C4H14Cl2N2O (C2/c): calculated and measured properties

Volume
- calculated, r2SCAN+rVV10: 8.63 Å³/atom
- measured: 8.99 Å³/atom (296 K, diffraction)
- measured: 9.08 Å³/atom (297 K, diffraction)